Calculated properties

According to GFN1-xTB (tight binding), 87R-SiC (biaxially strained by +0.8% in the (0001) plane) has a m_e* of 0.62 m_0. Measurements on unstrained SiC (phase not stated) find an electron mass of 0.6 m_e.
According to DFT-HSE06, Na2ZnBr4 (space group Cmmm) (+2% biaxial strain in the (001) plane, other dimensions held) has a m_e* of 0.38 m_0.
According to DFT-PBEsol, Na2PtC6N6 (space group P-31m) (+1% biaxial strain in the (0001) plane) has a m_e* of 3.31 m_0.
At the DFT (LDA) level, Br4 C6 S4 (space group #14) shows a m_e* of 2.17 m_0.
According to DFT (LDA), cubic SrTiO3 (space group #221) (strained +1.5% in shear between [001] and [110]) has a m_e* of 0.54 m_0. Measurements on SrTiO3 (Pm-3m) find an electron mass of 1.5 mₑ (a cyclotron mass, at a low temperature, by quantum oscillations, on electron-doped single crystals).
According to rev-vdW-DF2, Au2 Br6 Te1 (space group #148) has a m_e* of 0.39 m_0.
At the DFT-HSE06 level, O2 Zr1 (space group #29) (strained +3% in shear between [010] and [100]) shows a m_e* of 1.79 m_0.
At the DFT-PBEsol level, α-cristobalite GeO2 (space group #92) shows a m_e* of 0.45 m_0.
According to AM05, R-Nb2O5 (space group #12) has a m_e* of 0.60 m_0. In experiments on Nb2O5 (α), the electron mass is 4 m_e (oxygen-deficient, n-type, Seebeck effect).
According to DFT-r2SCAN, Ba3SrNi4O8 (space group Imm2) (+1% uniaxial strain along [001], other dimensions held) (remark: doubtful) has a m_e* of 5.23 m_0.
According to vdW-DF-cx, C4 Cl3 Co1 O4 Si1 (space group #146) (uniaxial [11-20] strain of +0.75%) (remark: doubtful) has a m_e* of 7.94 m_0.
According to DFT-HSE06, Ca5 Mg1 S1 Te5 (space group #8) (biaxially strained by +0.75% in the (100) plane) (remark: doubtful) has a m_e* of 0.36 m_0.